Calculations on MnS₂O₆ (P2₁/c, no. 14) with PBE+U yield a formation energy per atom of -1.68 eV per atom.
Calculations on wurtzite chromium(II) selenide with PBEsol yield a volume of 23.3 Å³/atom. As measured, CrSe (P63/mmc) has a volume of 17.97 Å³/atom (diffraction).
With PBEsol, we obtain for CuGaS2 (R-3m) a formation energy per atom of -0.39 eV per atom.
Calculations on ScInAlN₃ (P3m1, no. 156) with PBEsol yield an elastic stiffness c33 of 439.1 GPa and an elastic stiffness c44 of 112.4 GPa.
Calculations on Pb₂HfRuO₆ (P4mm, no. 99) with PBE yield a volume of 13.6 Å³/atom.
With PBEsol, we obtain for LaNi₂ (P6/mmm, no. 191) a density of 7.680 g/cm³, a mean nearest-neighbour (NN) spacing of 2.564 angstrom, an a-axis length of 4.019 angstrom, a cell parameter along the c axis of 3.962 angstrom and a mean distance d_avg of the 3 nearest atoms from the Ni site of 2.320 angstrom.
Calculations on PtMoSe₃Te (P3m1, no. 156) with vdW-DF-cx yield a volume of 21.5 Å³/atom.
Calculations on WVN₂ (Pmma, no. 51) with PET-OMat-S (machine-learned potential) yield a formation energy per atom of -0.69 eV per atom.
Calculations on anatase-type tin dioxide with PBE yield an average electronic part of the relative permittivity of 4.193 and a zero-frequency electronic refractive index (directional average) of 2.048. Measurements on SnO2 (rutile, P42/mnm) find an electronic permittivity of 4. Measurements on SnO2 (tetragonal, P42/mnm) find a refractive index of 1.996 (at 589 nm).
Calculations on HfMo₂N₃ (P-3m1, no. 164) with PBE yield a density of 10.70 g/cm³, a mean nearest-neighbour (NN) spacing of 2.186 angstrom, an a-axis length of 3.100 angstrom, a cell parameter along the c axis of 7.692 angstrom and a mean distance d_avg of the 6 nearest atoms from the Mo site of 2.201 angstrom.
Calculations on hexagonal molybdenum phosphide (pressure: 5 GPa) with PBEsol yield an a-axis length of 3.182 angstrom, a cell parameter along the c axis of 3.161 angstrom, a density of 7.605 g/cm³, a mean nearest-neighbour (NN) spacing of 2.423 angstrom, a d_min(Mo–first shell) of 2.423 angstrom and a longest Mo–neighbour distance in the first coordination sphere of 2.423 angstrom. Experiment gives MoP (P-6m2) at ambient pressure a density of 7.34 g/cm³. Experiment gives MoP (WC-type hexagonal, P-6m2) at ambient pressure a = 3.226 Å (single crystal, 300 K, single-crystal X-ray diffraction).
With MACE-MPA-0 (machine-learned potential), we obtain for TaNb₃C₃ (R3m, no. 160) a wavenumber of the lowest-lying optical phonon at the Brillouin zone centre (negative if imaginary) of 68.89 1/cm.
With PBEsol, we obtain for ZrMoN2 (P4/mmm) (on the lattice of ZrHfN2) a N(E) within ~0.2 eV of E_F of 0.710 states/eV per atom, a ⟨v_F⟩ of 4.790 10⁵ m/s, a Voigt–Reuss–Hill shear modulus of 102.8 GPa, a Young's modulus (Voigt–Reuss–Hill average) of 267.2 GPa, an elastic stiffness c11 of 351.0 GPa and an elastic stiffness c12 of 209.7 GPa.
Calculations on aluminum vanadate (P-42₁m, no. 113) (pressure: 12 GPa) with PBEsol yield an a-axis length of 4.477 angstrom, a cell parameter along the c axis of 5.381 angstrom, a density of 4.369 g/cm³, a mean nearest-neighbour (NN) spacing of 1.782 angstrom, a d_min(Al–first shell) of 1.781 angstrom and a longest Al–neighbour distance in the first coordination sphere of 1.781 angstrom.
With PBEsol, we obtain for GeSi₇ (R3m, no. 160) (uniaxial strain ε = +3% along [0001]) a volume of 20.8 Å³/atom.
Calculations on GeBi₂S₂Te₂ (R3m, no. 160) with LDA yield a volume of 25.9 Å³/atom.
Calculations on Sn₂GeS₃ (P-3m1, no. 164) with PBEsol yield a formation energy per atom of -0.40 eV per atom.
With r2SCAN, we obtain for HfTiSi2 (Pmc21) (remark: doubtful: it includes the strain energy of another functional's geometry) a formation energy per atom of -0.80 eV per atom.
With HSE06, we obtain for a 2D sheet of Sc₂SSeTe a computed E_g^dir of 2.288 eV.
Calculations on Y₅Fe₅In (Cmcm, no. 63) with PBE yield a volume of 20.6 Å³/atom.
With r2SCAN+D3(BJ), we obtain for AlB₃N₄ (Imm2, no. 44) (pressure: 3 GPa) (remark: doubtful) a direction-averaged hole mass m_h (harmonic mean) of 1.139 m_0.
With PET-MAD-S 1.6 (machine-learned potential), we obtain for SnSi7C8 (Pm) (+4.5% shear strain between [010] and [001]) a strain-induced change in total energy of 9.298 meV per atom and a tangential stress of 6.075 GPa.
Calculations on Zn₆SSe₃Te₂ (P3m1, no. 156) with PW91 yield a CBM effective mass of 0.08 m_0.
With LDA, we obtain for Ti3W3C2N4 (P3m1) (on the lattice of Ti3Cr3C2N4) (remark: doubtful) a N(E) within ~0.4 eV of E_F of 0.380 states/eV per atom.